Calculated properties

Calculations on Ti$_2$CoCu$_3$Al$_2$ (space group Pm) with HSE yield a density of states within about 0.4 eV of the Fermi level of 0.430 states/eV per atom.

With r2SCAN+D4, we obtain for Bi$_2$Te$_3$ (space group R3m) a volume of 35.7 Å³/atom. Experiment gives Bi2Te3 (R-3m) a volume of 33.95 Å³/atom (diffraction).

With DFT-LDA, we obtain for Na$_3$Ba$_2$CaSb$_2$Bi (space group Amm2) a hole mass (harmonic mean over directions) of 0.217 m_e.

With MACE-MPA-0+D3(BJ) (machine-learned potential), we obtain for a H-for-O substitution in ZrSiO$_4$ (space group I4$_1$/amd) (on 1 of 24 sublattice sites) a substitution energy of 3.89 eV.